First-principles data

Experimentally, Eu3 S9 Sb4 (Pnma) has a volume of 24.77 Å³/atom (diffraction). r²SCAN+rVV10 predicts that Eu3 S9 Sb4 in Pnma has a volume of 24.0 A^3/atom. Experimentally, LaOBr (P4/nmm) has a volume of 21.31 Å³/atom (diffraction). revPBE+D3 gives lanthanum oxybromide in P4/nmm a volume of 21.0 A^3/atom.